Computed values

[DFT-PBE] NbCr3C4 [C2/m], spins alternating (010) planes: average volume per atom = 9.3 A^3/atom
[DFT-PBE] SrHgPBr [Pmm2, orthorhombic], uniaxial strain ε = +2% along [001]: average volume per atom = 32.5 A^3/atom
[DFT-r2SCAN] SnWO5 [Pmm2, orthorhombic]: average volume per atom = 14.0 A^3/atom
[PW91] TaAs2 (tantalum diarsenide) [C2/m, monoclinic], +1.6% (010) biaxial strain: average volume per atom = 18.8 A^3/atom
[PET-OMat-S (machine-learned potential)] RbRe2O6 [Fd-3m, cubic]: average volume per atom = 15.3 A^3/atom
[DFT-r2SCAN] PdAuSn8 [C222, orthorhombic], -1.5% (001) biaxial strain: average volume per atom = 24.3 A^3/atom
[DFT-PBEsol] HfZr2VO8 [Amm2, orthorhombic]: average volume per atom = 10.6 A^3/atom
[Tersoff (force field)] Ge [P43212]: average volume per atom = 21.8 A^3/atom [observed: volume 20.45 Å³/atom (diffraction)]
[PET-OMat-S (machine-learned potential)] TiCoSi [P-62m], +1.5% uniaxial strain along [0001]: average volume per atom = 13.0 A^3/atom
[DFT (LDA)] LiScF4 [R-3m], at 3 GPa: average volume per atom = 10.1 A^3/atom
[DFT-PBEsol] SiIn [I-4m2, tetragonal], external pressure of 0.5 GPa: average volume per atom = 20.5 A^3/atom
[DFT-PBEsol] AgCuMn2Sb2 [P-4m2, tetragonal], -0.75% (001) biaxial strain: average volume per atom = 17.4 A^3/atom
[MACE-MPA-0+D3(BJ) (machine-learned potential)] Ba2CaTi3O9 [Amm2, orthorhombic], -0.75% (001) biaxial strain: average volume per atom = 12.4 A^3/atom
[DFT-PBEsol] HfTiVN3 [I4mm, tetragonal], -2.4% (001) biaxial strain: average volume per atom = 9.5 A^3/atom
[DFT-PBE] hexagonal yttrium oxide [P-3m1, trigonal]: average volume per atom = 13.8 A^3/atom [observed: Y2O3 (Ia-3): volume 14.81 Å³/atom (diffraction)]
[MACE-MPA-0 (machine-learned potential)] InSn3 [Fm-3m, cubic]: average volume per atom = 27.4 A^3/atom
[DFT (LDA)] cuprite cuprous oxide: average volume per atom = 12.2 A^3/atom [observed: volume 12.97 Å³/atom (diffraction)]
[DFT-r2SCAN] tetragonal strontium magnesium tungstate, +1% (001) biaxial strain: average volume per atom = 12.5 A^3/atom
[SevenNet-l3i5 (machine-learned potential)] CaNi5 [P6/mmm, hexagonal]: average volume per atom = 13.6 A^3/atom
[EAM (force field)] fluorite-type Al2Cu, +1.5% (001) biaxial strain: average volume per atom = 15.4 A^3/atom [observed: unstrained Al2Cu (I4/mcm): volume 14.96 Å³/atom (diffraction)]
[DFT-PBEsol] WFe [Cmmm, orthorhombic], -3.6% (001) biaxial strain: average volume per atom = 12.8 A^3/atom
[PET-OMat-S+D3(BJ) (machine-learned potential)] In2GaAlN4 [Pc], +0.8% biaxial strain in the (001) plane: average volume per atom = 13.3 A^3/atom
[PET-OMat-S (machine-learned potential)] MgMn4S6 [R-3], -3.6% biaxial strain in the (0001) plane: average volume per atom = 16.2 A^3/atom
[DFT-r2SCAN] hexagonal diplatinum silicide, external pressure of 5 GPa: average volume per atom = 14.2 A^3/atom [observed: Pt2Si (I4/mmm) at ambient pressure: volume 15.49 Å³/atom (diffraction)]
[DFT-PBEsol] NaCl-type gadolinium nitride, external pressure of 4 GPa: average volume per atom = 14.6 A^3/atom [observed: GdN (Fm-3m) at ambient pressure: volume 15.62 Å³/atom (diffraction)]
[PET-OMat-S (machine-learned potential)] HfTi2 [C2/m, monoclinic]: average volume per atom = 19.1 A^3/atom
[rev-vdW-DF2] AuN2 [Fmmm, orthorhombic]: average volume per atom = 15.4 A^3/atom
[DFT-PBEsol] Nb2NAsO [P2/m, monoclinic]: average volume per atom = 18.0 A^3/atom
[MACE-MPA-0 (machine-learned potential)] Y3AlO6 [R3]: average volume per atom = 13.0 A^3/atom
[MACE-MPA-0 (machine-learned potential)] fcc palladium: average volume per atom = 15.5 A^3/atom [observed: volume 14.75 Å³/atom (diffraction)]
[DFT (LDA)] ZrSiS [P4/nmm], +0.5% biaxial strain in the (001) plane: average volume per atom = 16.3 A^3/atom [observed: unstrained ZrSiS (P4/nmm): volume 16.86 Å³/atom (diffraction)]
[PET-OMAD-S (machine-learned potential)] SnSi3 [P-4m2]: average volume per atom = 23.2 A^3/atom